compound; symmetry; method; volume per atom [Å³ per atom]; experiment
Cs2HgCl4; Pnma; PBE+D3; 36.1; volume 35.76 Å³/atom (295 K, diffraction)
δ-TiH2; Fm-3m; DFT-r2SCAN; 7.1; volume 7.25 Å³/atom (diffraction)